Computed values

rev-vdW-DF2 run on Sn2TeSe (Pmc21, No. 26) finished: calculated energy gap = 0.44 eV
HSEsol run on B3 aluminum phosphide finished: calculated energy gap = 2.21 eV; vs observed: band gap = 2.45 eV (300 K)
HSE06@PBE run on CdZnGa4O8 (F-43m, No. 216), -2.4% biaxial strain in the (110) plane finished: calculated energy gap = 3.63 eV
DFT-LDA run on Sr2ZrO4 (I4/mmm, No. 139), on the lattice of Sr2IrO4 finished: calculated energy gap = 3.42 eV
DFT-LDA run on Hf3GeO8 (P-43m, No. 215) finished: calculated energy gap = 4.17 eV
hybrid DFT (HSE06) run on gallium phosphate (GaPO4) (I-4, No. 82) finished: calculated energy gap = 6.76 eV; vs observed: GaPO4 (P3121): band gap = 7.1 eV
hybrid DFT (HSE06) run on Cd2SnGeO6 (R3) finished: calculated energy gap = 2.15 eV
hybrid DFT (HSE06) run on indium arsenide (InAs) finished: calculated energy gap = 0.40 eV; vs observed: band gap = 0.35 eV (cubic, 293 K)
HSE06@PBE run on YAl4BN6 (P3m1, No. 156) finished: calculated energy gap = 3.84 eV
DFT-LDA run on Re3Co3Pt2 (P-6m2), +2.25% shear strain between [11-20] and [0001] finished: calculated energy gap = 0.00 eV
GW (G₀W₀@PBE) run on Al2PAs (Pmn21), +0.8% biaxial strain in the (001) plane finished: calculated energy gap = 2.39 eV
DFT (PBEsol) run on indium monosulfide (InS), 2D form, +1.2% uniaxial strain along a shortest lattice vector finished: calculated energy gap = 1.80 eV
HSE03 run on Th2PO2I (P4mm, No. 99) finished: calculated energy gap = 0.83 eV
DFT (PBEsol) run on HfZr2NbO8 (P-4m2, No. 115) finished: calculated energy gap = 0.00 eV
hybrid DFT (HSE06) run on KTaO2S (P4/mmm, No. 123) finished: calculated energy gap = 1.29 eV
DFT (PBE) run on PbFCl-type lanthanum oxyiodide (P4/nmm, No. 129) finished: calculated energy gap = 3.36 eV; vs observed: optical gap = 4.82 eV (powder, diffuse reflectance edge)